Computed values

With r²SCAN, we obtain for MgPdInSn (P3m1, No. 156) a cell parameter a of 4.410 angstrom, a lattice constant c of 5.450 angstrom, a calculated density of 6.591 g/cm3 and a nearest-neighbor distance averaged over all atoms of 2.701 angstrom.
When AuSn4 (Ccce) is measured, a = 6.516 Å (298 K, Bond X-ray diffractometry, on the paper's own axes). When unstrained AuSn4 (η, PtSn4 type, Aea2) is measured, the density is 9.2 g/cm³. With r²SCAN, we obtain for eta-AuSn4 (Ccce, No. 68) (+0.8% axial strain in the [100] direction) a cell parameter a of 6.542 angstrom, a b-axis length of 11.98 angstrom, a lattice constant c of 6.523 angstrom, a calculated density of 8.726 g/cm3, a nearest-neighbor distance averaged over all atoms of 2.897 angstrom and a shortest Sn–neighbor distance in the first coordination shell of 2.897 angstrom.